Simulation summary

Crystal  Space group  System  Theory  Calculated lowest direct bandgap [eV]  observed
Ba2SrTi3O9  No. 156  -  PBE  2.620  -
alpha-Al2O3  No. 167  -2.4% biaxial strain in the (0001) plane  GW (G₀W₀@PBE)  9.062  unstrained Al2O3 (R-3c): band gap = 9.0 eV
Hf2TiSiO8  No. 35  -  HSE06  3.666  -
Ba3Zr2O7  I4/mmm  -  PBE  3.275  -
Cu2ZnHfS4  I-4  +2% uniaxial strain along [110]  revTPSS  1.714  -
ordered In0.5Al0.5N  No. 33  -  optB88-vdW  1.676  In0.5Al0.5N (alloy, wurtzite, P63mc): optical gap = 2.56 eV (film, sputtered on sapphire, degenerate n-type 10^20-10^21 cm-3, Burstein-Moss shifted)
ordered Mg0.5Cd0.5Te  No. 122  -  PBEsol  1.495  -
ScTaO4  No. 13  on the lattice of LuTaO4  PBEsol  3.701  -
SrC2-II  No. 15  -  GW (G₀W₀@PBE)  4.620  -
ordered ZrBr2.5Cl1.5  No. 1  +2.4% biaxial strain in the (010) plane, other dimensions held  LDA  2.740  -
Cd2PI  P3m1  -0.8% biaxial strain in the (0001) plane  rSCAN  0.263  -
Ga2In3AlN6  No. 38  -  PBEsol  1.157  -